DFT results

Tl5InS4 in C2/m, #12; HSEsol; theoretical lowest direct bandgap: 1.664 eV
RbLiHgF6(11-20) surface in P312, #149, 8.1 Å thin film; r2SCAN (remark: doubtful: the gap is so narrow that the bands may be crossed or inverted); theoretical lowest direct bandgap: 0.143 eV
Pb2Cd2SnSe5 in R-3m, (11-20) surface, 8.4 Å film; r2SCAN; theoretical lowest direct bandgap: 1.164 eV
Al3B2As5(100) surface in I-4m2, #119, 3.7 Å thin film; HISS; theoretical lowest direct bandgap: 2.443 eV
Ga2Al2AsSb3 in Cm, #8; HSE06; theoretical lowest direct bandgap: 1.034 eV
potassium cuprate(III) in Cmcm, #63, (100) surface plane, 11.2 Å thin film; HSEsol; theoretical lowest direct bandgap: 2.648 eV
MgLa2SnO6 in R-3, #148; HSE12; theoretical lowest direct bandgap: 6.670 eV
silver aluminium oxide in I-42d, #122; BLYP; theoretical lowest direct bandgap: 1.121 eV
CaZnP(001) surface in C2/m, #12, 12.5 Å thin film; PBEsol+D3(BJ); theoretical lowest direct bandgap: 0.967 eV
Ba2CdAsBi in Cmc21, #36; HSE06; theoretical lowest direct bandgap: 0.399 eV
ScInS3 in Cmc21, #36, two-dimensional (2D) nanosheet, 2-layer stack; HISS; theoretical lowest direct bandgap: 3.544 eV; directionally averaged hole effective mass (harmonic mean): 1.161 m₀
hafnium(IV) oxide(100) surface in Pmn21, #31, 8.5 Å thin film; HSE12; theoretical lowest direct bandgap: 4.883 eV; vs experiment: bulk HfO2 (monoclinic, P21/c): smallest direct gap 5.61 eV (powder, 300 K, diffuse reflectance)